Simulation summary

crystal  symmetry  system  functional  remark  volume [A^3/atom]  experiment
Ru₅Al  P-62m, no. 189  -  DFT-r2SCAN  -  13.6  -
Cu3Au-type PtNi₃  -  +2% isotropic strain within the (110) plane  DFT-HSE06  doubtful: the cells may be in different spin or electronic states, so their differences needn't come from the stated change  12.8  -
V₃Mo₂  R-3m, no. 166  at p = 6 GPa  DFT-HSE06  -  13.6  -
LaAlSn  P-6m2, no. 187  -  DFT (LDA)  -  25.3  -
lead metavanadate  C222, no. 21  -  N12  -  14.9  -
Au₅Ni  P4/mmm, no. 123  -  DFT-r2SCAN  -  16.3  -
LaHfPd₂Ga₂  P-3m1, no. 164  -  vdW-DF2  -  21.9  -
Mg₂Sc₂Ni  I4/mmm, no. 139  -  DFT-PBEsol  -  19.7  -
SrAu₂Cd  R-3m, no. 166  -  SOGGA11  -  27.3  -
ω-niobium metal  -  -  DFT-PBEsol  -  17.9  Nb (Im-3m): volume = 17.98 Å³/atom (diffraction)
CrTiSi3C5  P3m1  -  CHGNet 0.3.0 (machine-learned potential)  -  10.9  -
MgLaCu₂  Fm-3m, no. 225  +1.2% isotropic strain within the (111) plane  DFT-r2SCAN  -  20.4  -
Sn3MgO4  Amm2  -  DFT (LDA)  -  16.9  -
half-Heusler ZrRuTe  -  -  DFT-r2SCAN  -  20.8  -
K₄ZnSb₂  R-3m, no. 166  -  PET-OMAD-S+D3(BJ) (machine-learned potential)  -  38.5  -
VTi₂W₃  P4/mmm, no. 123  -  rev-vdW-DF2  -  15.4  -